We ran HSE06 on EuHgPb (P63mc, hexagonal) and found that its total magnetic moment per atom is 2.34 Bohr magnetons per atom.
When MoMnGe (P-62m) is calculated with mBEEF, the total magnetic moment per atom is 1.09 Bohr magnetons per atom.
We ran HSE06 on Mn2Fe3Co2 (Cm) (+3.6% shear strain between [010] and [001]) and found that its total magnetic moment per atom is 2.72 Bohr magnetons per atom.
When Hf3FeRh2 (P4/mmm, tetragonal) is calculated with WC (remark: doubtful), the total magnetic moment per atom is 0.13 Bohr magnetons per atom.
When MgLa2CoO6 (R-3) (+0.8% uniaxial strain along [0001]) is calculated with r2SCAN, the total magnetic moment per atom is 0.10 Bohr magnetons per atom.
When NiFe2Se4 (C2/m, monoclinic) (-2.25% biaxial strain in the (001) plane, other dimensions held) is calculated with r2SCAN, the total magnetic moment per atom is 0.62 Bohr magnetons per atom.
When CeRhNiSnSb (P4/nmm, tetragonal) is calculated with r2SCAN (remark: doubtful: the cell isn't fully relaxed), the total magnetic moment per atom is 0.25 Bohr magnetons per atom.
We ran WC on Ca3Mn2N4 (C2/m, monoclinic) (spins ferromagnetic) and found that its total magnetic moment per atom is 0.13 Bohr magnetons per atom.
We ran r2SCAN on Co2Rh2NiAg (Amm2, orthorhombic) and found that its total magnetic moment per atom is 1.12 Bohr magnetons per atom.
When EuZnIn (Imm2, orthorhombic) (+1.6% biaxial strain in the (001) plane, other dimensions held) is calculated with r2SCAN, the total magnetic moment per atom is 2.39 Bohr magnetons per atom. In experiments on unstrained EuZnIn (alloy, Imma), the saturation moment per atom is 2.333 μB (in a saturating field, 5 K, magnetisation).
We ran HSE06 on AgMnTiS4 (Imma, orthorhombic) (+3% biaxial strain in the (001) plane) and found that its total magnetic moment per atom is 0.00 Bohr magnetons per atom.
We ran LDA (VWN) on ScMn2P2 (I4/mmm, tetragonal) and found that its total magnetic moment per atom is 0.16 Bohr magnetons per atom.
When PuAl3 (R-3m, rhombohedral) (+2.4% uniaxial strain along [11-20]) is calculated with PBEsol (remark: not the ground state), the total magnetic moment per atom is 1.35 Bohr magnetons per atom.
We ran AM05 on Co4PtSi5 (P4/m) and found that its total magnetic moment per atom is 0.10 Bohr magnetons per atom.
We ran PBEsol on MnFe2Pt2Co5 (P4mm, tetragonal) and found that its total magnetic moment per atom is 1.69 Bohr magnetons per atom.
When CrIn12 (Im-3, cubic) is calculated with LDA (remark: not the ground state), the total magnetic moment per atom is 0.27 Bohr magnetons per atom.
We ran r2SCAN+rVV10 on Fe6Pd5Ni (Immm, orthorhombic) and found that its total magnetic moment per atom is 1.75 Bohr magnetons per atom.
We ran PBEsol on CaCoNiSi2 (I-4, tetragonal) and found that its total magnetic moment per atom is 0.02 Bohr magnetons per atom.
We ran LDA on Pd4Ni3Ga (I4/mmm, tetragonal) and found that its total magnetic moment per atom is 0.29 Bohr magnetons per atom.
When Mn2HgGa (P4/mmm) is calculated with r2SCAN, the total magnetic moment per atom is 1.99 Bohr magnetons per atom.
When Mn2CoAl3 (P4/mmm, tetragonal) is calculated with rSCAN, the total magnetic moment per atom is 0.82 Bohr magnetons per atom.
When UPt2Al3 (P6/mmm, hexagonal) is calculated with rMS-RPBEl (remark: not the ground state), the total magnetic moment per atom is 0.34 Bohr magnetons per atom.
When FeRh4AuGa2 (P4/mmm, tetragonal) is calculated with AM05, the total magnetic moment per atom is 0.59 Bohr magnetons per atom.
When VTe2 (P63mc, hexagonal) is calculated with rev-vdW-DF2 (remark: doubtful), the total magnetic moment per atom is 0.26 Bohr magnetons per atom.